When Nb2Ru3Al (110) [No. 123] (8.8 Å thick film) is calculated with GGA-PBEsol, the WF is 4.52 eV.

We ran DFT-LDA on SrAg2S2 (0001) [No. 164] (6.9 Å thick film) (remark: doubtful: it includes the strain energy of another functional's geometry) and found that its surface energy σ is 0.48 J/m^2.

We ran GGA-PBEsol on a (110) film of CdO (about 11 Å thick, with Zn for the outermost Cd) and found that its electron affinity χ is 5.32 eV.

We ran HSE on F incorporated on the O sublattice (site 2 of 4) in BaPbZr2O6 [No. 8] (1 of 24 replaced) and found that its theoretical largest gap near EF is 4.877 eV and its theoretical occupied-unoccupied gap is 0.000 eV.

We ran HSE06+D3 on a 2D sheet of Ag2HfCl6 [No. 162] (4 monolayers) (remark: doubtful: the cell may not be fully relaxed) and found that its VBM depth below vacuum is 7.96 eV.

We ran mBEEF on Ba2Mg2AsPH2 [P31m] and found that its theoretical bandgap energy is 2.39 eV.

We ran HSE on IrSi (100) [No. 14] (4.2 Å thick film) and found that its WF is 5.28 eV. As measured, IrSi (Pnma) has a work function of 5.08 eV (photoemission in UHV).

We ran HSE on the (100) surface of Mg2Cd3Te5 [I-4m2] (4.6 Å film) and found that its electron affinity χ is 3.08 eV.

When Cd substituting for Ga (site 2 of 3) in Zr2RuGa8 [P4/mmm] (1 in 32) is calculated with PET-OMAD-S (machine-learned potential), the substitution energy E_sub is 0.28 eV.

We ran AK13 on TeSePtS6 [No. 8] and found that its average electron effective mass is 0.97 m₀.

When PdGeBi [No. 12] is calculated with MACE-MPA-0 (machine-learned potential) (remark: without LO-TO splitting), the highest Γ-point phonon frequency is 194 cm⁻¹.

When In2GaSb3 [No. 12] is calculated with GGA-PBEsol, the N(E) within ~0.4 eV of EF is 0.580 states/eV per atom.